Computed values

Ba2YVO6 (Fm-3m) by r2SCAN meta-GGA (remark: without LO-TO splitting) -> highest optical phonon frequency at Γ 775 cm-1
Ba3Nb2O2(PO4)4 (P-1) by r2SCAN meta-GGA (remark: without LO-TO splitting) -> highest optical phonon frequency at Γ 1170 cm-1
Bi(CO3)F (P-62m) by r2SCAN meta-GGA (remark: has imaginary modes; without LO-TO splitting) -> highest optical phonon frequency at Γ 1441 cm-1
Cu4Ga3AlSe8 (P1) by r2SCAN meta-GGA (remark: without LO-TO splitting) -> highest optical phonon frequency at Γ 355 cm-1
AgCuCdSnSe4 (I-4) by r2SCAN+rVV10 (remark: without LO-TO splitting) -> highest optical phonon frequency at Γ 217 cm-1
Bi2Te3 (C2/m) by r2SCAN+rVV10 (remark: has imaginary modes; without LO-TO splitting) -> highest optical phonon frequency at Γ 145 cm-1 [measured: Bi2Te3 (R-3m): highest zone-centre phonon = 134 cm⁻¹ (single crystal, 298 K, A1g Raman mode, bulk, Raman spectroscopy)]
Sr3AgBiO6 (R-3c) by r2SCAN meta-GGA (remark: without LO-TO splitting) -> highest optical phonon frequency at Γ 581 cm-1
BaMnP2O7 (P21/c) by r2SCAN+U (remark: without LO-TO splitting) -> highest optical phonon frequency at Γ 1164 cm-1
Sr2MnHfSe5 (Cmc21) by r2SCAN+rVV10 (remark: without LO-TO splitting) -> highest optical phonon frequency at Γ 280 cm-1
Nb4Co4Si7 (I4/mmm) by r2SCAN meta-GGA (remark: without LO-TO splitting) -> highest optical phonon frequency at Γ 470 cm-1
Mg14CoVO16 (Pmmm) by r2SCAN+U (remark: without LO-TO splitting) -> highest optical phonon frequency at Γ 635 cm-1
Na2MoO3(SeO3) (P213) by r2SCAN meta-GGA (remark: without LO-TO splitting) -> highest optical phonon frequency at Γ 919 cm-1
Na5Co2S4Br (I4mm) by r2SCAN meta-GGA (remark: without LO-TO splitting) -> highest optical phonon frequency at Γ 313 cm-1
CuIn5Te8 (P-42m) by r2SCAN+rVV10 (remark: without LO-TO splitting) -> highest optical phonon frequency at Γ 191 cm-1
Sc7V9O24 (P1) by r2SCAN+U (remark: without LO-TO splitting) -> highest optical phonon frequency at Γ 675 cm-1
Cr3AlB4 (Pmmm) by r2SCAN meta-GGA (remark: without LO-TO splitting) -> highest optical phonon frequency at Γ 925 cm-1
RbGe3NbO9 (P-6c2) by r2SCAN meta-GGA (remark: without LO-TO splitting) -> highest optical phonon frequency at Γ 976 cm-1 [measured: highest zone-centre phonon = 990 cm⁻¹ (powder, Raman)]
MnPS3 (R-3) by PBEsol+U (remark: without LO-TO splitting) -> highest optical phonon frequency at Γ 558 cm-1 [measured: MnPS3 (monoclinic layered, C2/m): highest zone-centre phonon = 580.2 cm⁻¹ (single crystal, 300 K, Raman)]
CaO2 (C2/c) by r2SCAN meta-GGA (remark: without LO-TO splitting) -> highest optical phonon frequency at Γ 892 cm-1
DyPtAs (P63/mmc) by r2SCAN meta-GGA (remark: without LO-TO splitting) -> highest optical phonon frequency at Γ 218 cm-1
Ba2ZnB6O12 (P-1) by r2SCAN meta-GGA (remark: without LO-TO splitting) -> highest optical phonon frequency at Γ 1532 cm-1
GdScSi (I4/mmm) by r2SCAN meta-GGA (remark: without LO-TO splitting) -> highest optical phonon frequency at Γ 281 cm-1
FeAuO3 (C2/m) by r2SCAN+U (remark: has imaginary modes; without LO-TO splitting) -> highest optical phonon frequency at Γ 725 cm-1
2H-CrS2 (P63/mmc) by r2SCAN+rVV10 (remark: without LO-TO splitting) -> highest optical phonon frequency at Γ 464 cm-1